The (110) surface of CuInTe2 (I-42d) was studied in r²SCAN, where its r²SCAN adsorption energy of H equals 0.55 eV, its r²SCAN adsorption energy of S equals 0.53 eV and its r2SCAN adsorption energy of H relative to that of S equals 0.03 eV.
Within HSE06, the yttrium aluminum selenide YAlSe3 (P21/c) is found to have a calculated direct band gap of 2.80 eV and a calculated Eg^SOC of 2.67 eV.
Within r²SCAN, the chromium manganese germanide CrMn6Ge6 (P6/mmm) is found to have a net magnetization of 0.76 μB per atom.
The (201) surface plane of zirconium silicide Zr3Si2 (P4/mbm) was studied in r2SCAN+rVV10, where its γ_surf equals 2.18 J/m².
BiCdS2Cl (Pnma) was studied in r2SCAN+rVV10, where its interband spacing to the next-higher band at the electron band edge equals 0.34 eV, its smallest energy separation to the next band among states near the valence band maximum equals 0.01 eV, its hole effective mass in the lightest direction equals 1.84 m_e, its effective hole mass mh* along the direction of largest mass equals 2.62 m_e, its splitting between the spin-up and spin-down valence band maxima equals 0.00 eV and its energy separation to the next band at the valence band maximum equals 0.29 eV.
Within r²SCAN, Ba2Mg17 intermetallic (R-3m) is found to have a mass per unit volume of 2.26 g/cm3, an energy above the convex hull of competing phases of -7 meV/atom, an energy of cohesion of 1.81 eV atom⁻¹ and a Fermi-level density of states of 0.51 per eV per atom.
The (100) surface plane of lithium tin selenide LiSn3Se4 (I4/mmm) was studied in RPBE, where its work function Φ equals 4.62 eV.
Within r²SCAN, the (10-12) surface plane of magnesium cadmium oxide Mg2CdO3 (P-3m1) is found to have an ionization potential of 5.26 eV.
MgAg intermetallic (Pm-3m) was studied in LDA, where its volume per atom equals 16.9 Å3/atom. As measured, it has a volume of 16.85 Å³/atom (diffraction).
TmHI2 (0001) (P63/mmc) was studied in HSE06, as a correction to r2SCAN+rVV10 (remark: 4f levels left out), where its HSE06 ionization potential equals 6.15 eV and its HSE06 electron affinity equals 2.50 eV.
Within r²SCAN, Zr2IrZn (P21/m) is found to have an E_form of -0.69 eV atom⁻¹.
the strontium iridium oxide SrIrO3 (Cmcm) was studied in r²SCAN, where its maximum local magnetic moment equals 0.40 μB, its Js equals 0.00 T, its magnitude of the spin polarization at the Fermi level equals 0.00 % and its energy advantage of parallel spin alignment over the best alternative arrangement equals -7 meV per magnetic atom.
Within r²SCAN, Ti4Cu2In5 intermetallic (I4/mmm) is found to have an E_form of -0.10 eV atom⁻¹.
MgMo2O7 (P21/c) was studied in r²SCAN, where its net magnetization equals 0.00 μB per atom.
Within r²SCAN, the (001) surface of Mn2Al3Si2 (Cm) (remark: on the first side of (001), next to Al, at a higher saddle than the lowest, with the bond at 1.20 Å) is found to have an ETS(N2 dissociation, r²SCAN) of 0.437 eV.
Within r2SCAN+rVV10, the barium tungsten oxide Ba2WO5 (Pnma) is found to have a mass per unit volume of 7.41 g/cm3, an energy above the convex hull of competing phases of -23 meV/atom and an energy of cohesion of 6.40 eV atom⁻¹.
α-SrAl2O4 (001) (atoms: as cut) was studied in band alignment in G0W0 (on r2SCAN's bands) (remark: from the mean of two faces 1.7 eV apart), where its E_vac − E_VBM at the G0W0 level equals 7.14 eV and its EA (G0W0) equals -0.25 eV.
Within r²SCAN, the (001) surface of MnCuAl2 (P4/mmm) is found to have a γ_surf of 1.74 J/m².
Within r2SCAN+rVV10, the cesium dysprosium sulfide CsDyS2 (P63/mmc) is found to have an elongation of the crystal's equilibrium form of 1, an ECS flatness of 1.01, a proportion of the equilibrium particle surface occupied by the dominant facet type of 47 %, an area-weighted mean surface energy from the Wulff construction of 0.62 J/m², an E_form (5 nm NP) of -2.040 eV atom⁻¹ and a Wulff crystal sphericity of 0.93.
The (100) surface plane of gadolinium bismuth oxide Gd3BiO3 (C2/m) was studied in r²SCAN, where its work function Φ equals 2.26 eV.
Within RPBE, the (20-1) surface plane of PtAu2Sn4 intermetallic (C2/m) is found to have a work function Φ of 4.12 eV.
Rb3TlAu6Se5 (P31m) was studied in G0W0 with spin-orbit coupling, where its calculated VBM–CBM gap equals 3.25 eV.
Lu2TiO5 (Ama2) was studied in HSE06, where its calculated direct band gap equals 5.07 eV, its calculated Eg^SOC equals 4.99 eV, its mass per unit volume equals 7.10 g/cm3 and its energy above the convex hull of competing phases equals 59 meV/atom.
Within r²SCAN, the sodium beryllium arsenide NaBeAs (P63/mmc) is found to have an E_form of -0.54 eV atom⁻¹.